First-principles data

PBEsol predicts that Ce₂LaO₃ [P-3m1, trigonal] has a shear modulus (Hill average) of 83.23 GPa, a Young's modulus (Hill average) of 211.8 GPa, an elastic constant C11 of 259.4 GPa, an elastic constant C12 of 92.33 GPa, an elastic constant C13 of 114.2 GPa and an elastic constant C33 of 236.3 GPa.
PBEsol predicts that Co2SiO4 [Fd-3m] (spins ferromagnetic) has a magnetic moment of 0.86 μB per atom.
LDA (VWN)+SOC predicts that AuIn2 [Fm-3m] has a density of states within about 0.2 eV of the Fermi level of 0.350 states/eV per atom and a mean Fermi velocity of 10.90 10⁵ m/s.
r2SCAN+rVV10 predicts that MgCu2-type ThRu₂ has a formation energy of -0.30 eV per atom. Measurements on it find a formation enthalpy of -86.5 kJ/mol (give or take 0.017, by direct synthesis calorimetry).